{"compound": "Ge2Te3", "space_group": "#166", "method": "optB86b-vdW", "magnetic moment [μB per atom]": 0.00}
{"compound": "PrMnO4", "space_group": "I41/amd", "method": "r2SCAN", "shear modulus of elasticity [GPa]": 38, "E [GPa]": 103}
{"compound": "zirconium silicate (ZrSiO4)", "space_group": "#141", "method": "DD-RSH-CAM with spin-orbit coupling", "calculated electronic band gap [eV]": 8.04, "measured": "band gap = 7.1 eV (estimate from synchrotron-excited luminescence spectra)"}
{"compound": "Ag3B5O9", "space_group": "#19", "method": "r2SCAN", "shear modulus of elasticity [GPa]": 47, "E [GPa]": 119}
{"compound": "carbon dioxide (CO2)", "space_group": "#136", "system": "point defect H_i", "method": "r2SCAN+rVV10, against HSE06's band edges", "deepest defect level measured from the nearest band edge [eV]": 3.86, "donor CTL below the CB minimum [eV]": 4.57, "acceptor ionization energy [eV]": 5.19, "formation energy of H_i⁺ at the VBM [eV]": -1.24}
{"compound": "Sr4Bi6O19", "space_group": "#197", "system": "point defect B_i", "method": "r2SCAN", "remark": "may include the filling of a band", "B binding energy (one added atom) [eV]": 4.77}
{"compound": "MgZr6N", "space_group": "#2", "system": "(111) face", "method": "r2SCAN", "surface energy per unit area [J m⁻²]": 1.59}
{"compound": "RbCu3O2", "space_group": "P-3m1", "method": "r2SCAN", "magnetic moment [μB per atom]": 0.00}